Formula & Space group & System & Theory & Calculated E$_g$ [eV] & measured \\
\hline
Sr$_2$FeCoN$_4$ & Cmc2$_1$, orthorhombic & - & HSE & 0.00 & - \\
Sc$_4$Ag$_2$MgCu & Amm2, orthorhombic & - & GGA-PBEsol & 0.00 & - \\
Al$_4$PAs$_2$Sb & I$\bar{4}$2m, tetragonal & (100) facet, 11.5 Å thin film & GGA-PBEsol & 0.31 & - \\
CaAu$_3$Zn$_3$ & - & (0001) slab, thickness t ≈ 10 Å (ordered-cell indices), Ba substitution at the outermost Ca sites & HSE & 0.00 & - \\
TmVO4 & I41/amd & (110) surface, 5.0 Å film & GGA-PBEsol & 0.00 & bulk TmVO4 (I41/amd): band gap 3.7 eV (optical measurement) \\
MgZrSb & - & (001) slab, thickness t ≈ 7 Å (ordered-cell indices), Zn substitution at the outermost Mg sites & r²SCAN & 0.00 & - \\
Na$_2$ScSbSe$_3$S & Pm, monoclinic & - & HSE & 1.90 & - \\
HfTeSCl$_2$ & Cm, monoclinic & - & r²SCAN+D3(BJ) & 0.70 & - \\